Calculated properties

At the PBE level, CdTe (Cmc21) shows a calculated band gap Eg of 0.64 eV. In the lab, CdTe (zinc blende, F-43m) shows a band gap of 1.5 eV. At the PBEsol level, gallium arsenide (GaAs) shows a calculated band gap Eg of 0.41 eV. In experiments on it, the band gap is 1.43 eV (bulk). According to GW (G₀W₀@PBE), ordered Sc0.5In0.5N (#123) has a calculated band gap Eg of 0.93 eV. At the GW (G₀W₀@PBE) level, RbLiO (#129) shows a calculated band gap Eg of 2.16 eV. According to BLYP+D3, GaAl2PAs2 (Cm) has a calculated band gap Eg of 1.54 eV. According to PBE, YBi2O4F (#123) has a calculated band gap Eg of 1.26 eV. According to GW (G₀W₀@PBE), cubic zinc sulfide has a calculated band gap Eg of 3.36 eV. Experimentally, ZnS (F-43m) has a band gap of 3.67 eV (zinc-blende, 298 K, direct, optical absorption). At the PBEsol level, ScAuGe (#186) (+1% biaxial strain parallel to (0001), zero out-of-plane strain) shows a calculated band gap Eg of 0.00 eV. At the HSE06 level, half-Heusler ScPtSb shows a calculated band gap Eg of 1.05 eV. According to WC, SrAl4 (#139) has a calculated band gap Eg of 0.00 eV. According to GW (G₀W₀@PBE), zinc-blende cadmium selenide has a calculated band gap Eg of 1.29 eV. Measurements on it find a band gap of 1.7 eV (zincblende, 300 K). According to HSE06@PBE, 2H-tin disulfide (+1.6% biaxial strain parallel to (0001), zero out-of-plane strain) has a calculated band gap Eg of 1.94 eV. In the lab, unstrained SnS2 (hexagonal, P-3m1) shows a band gap of 2.3 eV. According to PBEsol, ordered Sc0.5Al0.5N (#160) (under uniaxial strain of +0.5% in the [1-100] direction) has a calculated band gap Eg of 2.91 eV. At the PBE+D4 level, wurtzite silicon carbide (-0.8% isotropic strain within the (11-20) plane) shows a calculated band gap Eg of 2.24 eV. When unstrained SiC (2H, P63mc) is measured, the band gap is 3.3 eV (298 K, indirect, approximate). According to PBEsol, ordered Sc0.25In0.75N (#221) has a calculated band gap Eg of 0.19 eV. At the HSE06@PBE level, alpha-B (R-3m) (-2.4% biaxial strain in the (10-10) plane, other dimensions held) shows a calculated band gap Eg of 1.74 eV. When unstrained B (phase not stated) is measured, the band gap is 1.6 eV. According to HSE06@PBE, ordered Sn0.75Si0.25O2 (#71) has a calculated band gap Eg of 3.27 eV. According to PBEsol, wurtzite GeC (P63mc) (at 3 GPa) has a calculated band gap Eg of 2.28 eV. At the LDA level, YScGaN3 (#156) shows a calculated band gap Eg of 0.70 eV. At the MS2 level, L10 PtCd shows a calculated band gap Eg of 0.00 eV. At the GW (G₀W₀@PBE) level, zinc selenide (ZnSe) (at p = 2 GPa) shows a calculated band gap Eg of 2.53 eV. Experiment gives ZnSe (F-43m) at ambient pressure a band gap of 2.58 eV (298 K). At the HSE06 level, zinc-blende GaP (F-43m) (-3% biaxial strain in the (111) plane) shows a calculated band gap Eg of 1.92 eV. Experiment gives unstrained GaP (zinc blende, F-43m) a band gap of 2.26 eV (indirect). At the HSE06@PBE level, NaNCO (#160) (at p = 7.5 GPa) shows a calculated band gap Eg of 6.16 eV. According to PW91, GaBP2 (#115) has a calculated band gap Eg of 0.32 eV. At the LDA level, thortveitite-type yttrium disilicate shows a calculated band gap Eg of 4.85 eV. According to HSE06, rock-salt CaSe (Fm-3m) has a calculated band gap Eg of 2.94 eV. Experimentally, it has a band gap of 3.85 eV (NaCl structure, 2 K, indirect, X-Gamma). At the AM05 level, Ag2Ga3 (#164) shows a calculated band gap Eg of 0.00 eV. According to PBE0@PBE, ordered Na0.25Li0.75H (#221) has a calculated band gap Eg of 5.13 eV. According to WC, layered lithium cobalt oxide (#166) (-2% isotropic strain within the (10-10) plane) has a calculated band gap Eg of 0.87 eV. At the WC level, CdZnSe2 (P-4m2) shows a calculated band gap Eg of 0.68 eV. When CdZnSe2 (alloy, F-43m) is measured, the band gap is 2.1 eV (experimental value quoted from Adachi's 2009 compilation). According to GW (G₀W₀@PBE), antifluorite sodium selenide (+3% biaxial strain parallel to (001), zero out-of-plane strain) has a calculated band gap Eg of 3.44 eV. At the PBEsol level, polar lithium osmate shows a calculated band gap Eg of 0.00 eV.